Simulation summary

* chalcopyrite silver aluminum sulfide: PBEsol+SOC computed largest gap near EF 1.817 eV, computed energy separation between the highest filled and lowest empty states 1.817 eV; vs experiment: band gap = 3.13 eV (single crystal, room-temperature gap)
* tetragonal Cs4TeHI (I4mm): DD-RSH-CAM computed largest gap near EF 3.908 eV, computed energy separation between the highest filled and lowest empty states 3.908 eV
* monoclinic yttrium oxyorthogermanate (C2/c): DD-r2SCANH computed largest gap near EF 7.247 eV, computed energy separation between the highest filled and lowest empty states 7.247 eV
* Ag2HgGeSe2Te2 (C2), Cd substituting for Hg, 1 in 4: evGW0@r2SCAN computed largest gap near EF 0.269 eV, computed energy separation between the highest filled and lowest empty states 0.269 eV
* Sc4In3AlN8 (Pm), neutral Al-on-In antisite (site 1 of 3), 32-atom cell: DD-RSH-CAM computed largest gap near EF 2.565 eV, computed energy separation between the highest filled and lowest empty states 2.565 eV
* Sr2GeO4 (P21/c), In substituting for Sr (8-fold site), 1 in 8: HSE06 computed largest gap near EF 2.326 eV, computed energy separation between the highest filled and lowest empty states 0.900 eV, net μ_spin per cell 1 μ_B, max. atomic spin moment ms 0.239 μ_B
* monoclinic Sr2HfPtO6 (C2/m), In_Hf, 1 in every 4 substituted: PBEsol computed largest gap near EF 1.529 eV, computed energy separation between the highest filled and lowest empty states 0.000 eV
* Pb3O4 (P42/mbc), Al substituting for Pb (6-fold site), 1 in 12: r²SCAN computed largest gap near EF 1.513 eV, computed energy separation between the highest filled and lowest empty states 0.000 eV; vs experiment: undoped Pb3O4 (P42/mbc): band gap = 2.1 eV (diffuse reflectance spectroscopy)